Computed values

Cs4Cu2SbBi in No. 38, point defect Zn_Cu, 1 in every 8 substituted by B3LYP -> calculated widest gap near the Fermi level 0.889 eV, calculated gap between filled and empty levels 0.658 eV, net spin moment of the cell 1 μB, largest spin moment on one atom 0.067 μB
LaLuSc2O6 in No. 44 by HISS -> calculated widest gap near the Fermi level 6.381 eV, calculated gap between filled and empty levels 6.381 eV
Ca2MnSbO6 in No. 11, point defect Co_Mn, 1 in every 4 substituted by HSE06 (remark: not the ground state; doubtful: the cell isn't fully relaxed) -> calculated widest gap near the Fermi level 1.489 eV, calculated gap between filled and empty levels 1.489 eV, net spin moment of the cell 14 μB, largest spin moment on one atom 3.555 μB
CsRb4F5 in C2/m by HSE06 -> calculated widest gap near the Fermi level 7.394 eV, calculated gap between filled and empty levels 7.394 eV
BaCO3 in Imm2, N substituting for O (4-fold site), 1 in 18 by LDA -> calculated widest gap near the Fermi level 3.018 eV, calculated gap between filled and empty levels 1.106 eV
Ga5AlN5As in P3, In substituting for Ga (site 3 of 3), 20% In by TASK -> calculated widest gap near the Fermi level 2.138 eV, calculated gap between filled and empty levels 2.138 eV
geikielite (MgTiO3) in R-3, Pd substituting for Ti, 1 in 8 by M06-2X -> calculated widest gap near the Fermi level 7.450 eV, calculated gap between filled and empty levels 7.450 eV [lab value: undoped MgTiO3 (R-3): band gap = 3.7 eV (298 K)]
Sn2TiO4 in No. 135, point defect Zr_Sn, 1 in every 8 substituted by HSE06 (remark: doubtful) -> calculated widest gap near the Fermi level 1.149 eV [lab value: Sn2TiO4 (P42/mbc): optical gap = 1.5 eV (roughly, the onset of the photovoltage, at an unstated temperature, by surface photovoltage spectroscopy, on a powder)]
rhombohedral BiAlO3 in R3c by PBEsol -> calculated widest gap near the Fermi level 2.790 eV, calculated gap between filled and empty levels 2.790 eV
Cs2InCrBr6 in No. 225, neutral point defect O_i, 30 atoms/cell by DD-RSH-CAM (remark: not the ground state) -> calculated widest gap near the Fermi level 2.760 eV, calculated gap between filled and empty levels 2.760 eV, net spin moment of the cell 11 μB, largest spin moment on one atom 3.714 μB
Sc2In2GaN5 in No. 166 by HSE06 -> calculated widest gap near the Fermi level 2.815 eV, calculated gap between filled and empty levels 2.815 eV
Mg3Cd3Se4Te2 in No. 1, neutral point defect V_Te (next to 2 Cd and 2 Mg), 24 atoms/cell by HSE12s -> calculated widest gap near the Fermi level 1.616 eV, calculated gap between filled and empty levels 1.616 eV
wurtzite-stannite Cu2ZnSiS4, point defect Cr_Zn, 1 in every 4 substituted by r2SCAN+rVV10 -> calculated widest gap near the Fermi level 1.141 eV, calculated gap between filled and empty levels 0.341 eV [lab value: undoped Cu2ZnSiS4 (wurtz-stannite, Pmn21): band gap = 2.99 eV (indirect, E perpendicular to c, extrapolated to 0 K)]
MgCO3 in No. 150, neutral point defect V_O (site 2 of 2), 45 atoms/cell by LDA -> calculated widest gap near the Fermi level 3.325 eV, calculated gap between filled and empty levels 3.325 eV
Ag2CrGaF8 in No. 65, neutral point defect V_F (next to 1 Cr), 24 atoms/cell by HSE06 (remark: doubtful) -> calculated widest gap near the Fermi level 1.660 eV
CdIn2O4 in No. 141, point defect C_O, 1 in every 16 substituted by DD-RSH-CAM -> calculated widest gap near the Fermi level 1.658 eV, calculated gap between filled and empty levels 1.658 eV, net spin moment of the cell 2 μB, largest spin moment on one atom 0.748 μB
Sb6S2Se4Te3 in No. 1, neutral point defect V_Se (site 1 of 4), 30 atoms/cell by r2SCAN+D3(BJ) -> calculated widest gap near the Fermi level 0.536 eV, calculated gap between filled and empty levels 0.536 eV
tetragonal KNbO3 by GW (G0W0 from r2SCAN) -> calculated widest gap near the Fermi level 2.808 eV, calculated gap between filled and empty levels 2.808 eV
PbZnTe2, neutral point defect V_Zn in a sheet, 36 atoms/cell by HSE06 -> calculated widest gap near the Fermi level 1.635 eV, largest spin moment on one atom 0.136 μB
Pb4SSe2Te in No. 10, point defect Sb_Te, 1 in every 4 substituted by HSE06 -> calculated widest gap near the Fermi level 0.322 eV, calculated gap between filled and empty levels 0.000 eV
beta-Lu2Si2O7, point defect Ta_Lu, Ta doping level: 25% by r2SCAN -> calculated widest gap near the Fermi level 3.966 eV, calculated gap between filled and empty levels 0.599 eV [lab value: undoped Lu2Si2O7 (C2/m): optical gap = 7.15 eV (10 K, exciton peak in synchrotron VUV luminescence excitation)]
LiVN2 in No. 122, point defect Ti_V, 1 in every 10 substituted by HSE06 (remark: doubtful: the k-mesh, or the interpolation on it, may be too coarse) -> calculated widest gap near the Fermi level 2.113 eV, calculated gap between filled and empty levels 0.000 eV
Ba3SrO4 in No. 65 by WC -> calculated widest gap near the Fermi level 1.993 eV, calculated gap between filled and empty levels 1.993 eV
Ga6PAs5 in No. 115, neutral point defect V_Ga (site 1 of 3), 24 atoms/cell by PBEsol -> calculated widest gap near the Fermi level 0.500 eV, calculated gap between filled and empty levels 0.000 eV